* Ni2AuIn3 [Cccm], at 7.5 GPa: DFT (PBEsol) lattice constant a 5.191 Å, lattice constant b 9.267 Å, lattice constant c 8.745 Å, density 10.40 g/cm³, mean distance to the nearest neighbour 2.604 Å, shortest distance from Au to its first shell of neighbours 2.595 Å
* lead tungstate [I4₁/amd]: DFT (PBE) theoretical band gap 3.78 eV; vs observed: PbWO4 (scheelite, I41/a): band gap 3.9 eV
* Cs2FCl [P4/mbm]: vdW-DF-C09 hole mass (harmonic mean over directions) 1.216 m_e, shear modulus (Hill average) 12.17 GPa, Young's modulus (Hill average) 31.16 GPa, elastic constant C11 41.58 GPa, elastic constant C12 13.55 GPa
* CdMnSSe [R3m], +1% isotropic strain within the (0001) plane: DFT (PBEsol) strain normal to the (0001) plane -0.958 %
* CsPbCl2Br [P4/mmm], +2.4% biaxial strain in the (100) plane, other dimensions held: PBE0 theoretical smallest direct gap 3.547 eV; vs observed: unstrained CsPbCl2Br (alloy, Pnma): band gap 2.88 eV
* D019 Ti₃Ga [P6₃/mmc]: PET-OMAD-S (machine-learned potential) energy of formation -0.35 eV/atom
* ordered Ta₀.₃₇₅Nb₀.₆₂₅N [P3m1], +1.5% isotropic strain within the (0001) plane: DFT (PBEsol) density of states within about 0.4 eV of the Fermi level 0.116 states/eV per atom, energy relative to the unstrained cell 11.38 meV/atom, mean in-plane stress, positive in tension 11.25 GPa
* CoPt₂Ni₂Si₄ [P3m1], +0.5% [0001] uniaxial strain: DFT (PBEsol) density of states within about 0.2 eV of the Fermi level 0.478 states/eV per atom, energy relative to the unstrained cell 0.102 meV/atom, uniaxial stress, positive in tension 0.733 GPa
* ZrTiO4 [Cmmm], +1.5% shear strain between [100] and [010]: DFT (PBE) energy relative to the unstrained cell 0.331 meV/atom, shear stress 0.592 GPa
* BaPbV₂Se₆ [P6̄m2], at 2 GPa: DFT (PBE) change in volume -4.180 %
* VNbTe₅ [Amm2]: DFT (PBE) net moment 0.29 μB/atom
* Ag₂Cu₂Al [R3m], +0.8% isotropic strain within the (0001) plane: DFT (PBEsol) density of states within about 0.2 eV of the Fermi level 0.303 states/eV per atom, energy relative to the unstrained cell 1.111 meV/atom, mean in-plane stress, positive in tension 1.678 GPa
* α-tin, -0.5% isotropic strain within the (001) plane: LAK volume 37.8 Å³/atom; vs observed: unstrained Sn (Fd-3m): volume 34.19 Å³/atom (diffraction)
* Cr₃MnSe₄ [P2/m], +1.2% [100] uniaxial strain: PET-OMat-S (machine-learned potential) volume 19.4 Å³/atom
* cubic Rb₃Bi: RPBE density of states within about 0.2 eV of the Fermi level 0.048 states/eV per atom
* ordered Na₀.₅Li₀.₅HgTe [P3̄m1]: DFT (PBE) energy of formation -0.34 eV/atom
* ordered Hg₀.₂₅Zn₀.₇₅S [P3m1], +0.75% isotropic strain within the (0001) plane: DFT (r2SCAN) mean electron mass 0.15 m_e
* ordered Ga₀.₅Al₁.₅O₃ [R3], +4.5% [0001] uniaxial strain: DFT (PBEsol) volume 9.1 Å³/atom
* alpha-cristobalite SiO2 [P41212]: DFT (PBE) lattice constant a 5.092 Å, lattice constant c 7.111 Å, density 2.165 g/cm³, mean distance to the nearest neighbour 1.625 Å, shortest distance from O to its first shell of neighbours 1.625 Å, longest distance from O to its first shell of neighbours 1.625 Å; vs observed: a = 4.971, c = 6.928 Å (α-cristobalite, 296 K), density 2.26 g/cm³ (cristobalite, X-ray density, phase in fly ash sintered at 1200 C, X-ray diffraction)
* ordered Cd₀.₅Zn₀.₅S₀.₅Se₀.₅ [P3m1], with the lattice vectors of HgZnSSe: DFT (PBEsol) bulk modulus 59 GPa
* W₂CuAl₅ [P4/mmm]: DFT (PBE) density 7.949 g/cm³, mean distance to the nearest neighbour 2.677 Å, lattice constant a 3.786 Å, lattice constant c 8.251 Å, mean distance from the W site to its 12 nearest neighbours 2.759 Å
* Li2MnO3 [C2/m]: DFT-LDA (remark: not the ground state; doubtful: it relaxed to a cell whose proportions differ from the given one's by over 8%) energy of formation -1.95 eV/atom
* wurtzite boron arsenide [P6₃mc]: GW (G0W0@PBEsol) theoretical band gap 1.70 eV; vs observed: BAs (zincblende, F-43m): band gap 1.82 eV
* ordered Mg₀.₅Zn₀.₅O [Pmn2₁]: MACE-MPA-0 (machine-learned potential) volume 12.3 Å³/atom
* RuNbO₄ [Cmmm], -2.4% isotropic strain within the (001) plane: DFT (r2SCAN) theoretical band gap 0.00 eV
* cesium strontium chloride [Cm]: HSE06@PBE theoretical smallest direct gap 6.594 eV
* FeCoNi [I4mm]: DFT (PBE) density of states at the Fermi level 1.254 states/eV per atom, mean Fermi velocity 2.409 10⁵ m/s, spin polarisation near the Fermi level -74.26 %, largest spin moment on one atom 2.609 μB
* Cs₂Au₄CdS₄ [Ibam]: HSE06@PBE theoretical smallest direct gap 3.099 eV
* Ni [Fm-3m]: CHGNet 0.3.0 (machine-learned potential) shear modulus (Hill average) 68.71 GPa, Young's modulus (Hill average) 186.4 GPa, elastic constant C11 268.5 GPa, elastic constant C12 189.8 GPa, elastic constant C44 99.73 GPa, Poisson's ratio (Hill average) 0.356; vs observed: shear modulus 79 GPa (fcc, commercial purity), Young's modulus 214 GPa (cold drawn), C11 245 GPa (fcc), C12 150 GPa (fcc, single crystal, 300 K), C44 123.5 GPa (fcc, single crystal, 300 K), Poisson's ratio 0.31 (293 K)
* HfZr3O8 [Amm2], +1% uniaxial strain along [100]: DFT (PBEsol) volume 11.1 Å³/atom
* LaLuAl2O6 [R32]: HSE06@PBE theoretical smallest direct gap 7.063 eV
* Pb₃CdTe₄ [P4/mmm]: DFT (PBEsol) volume 31.9 Å³/atom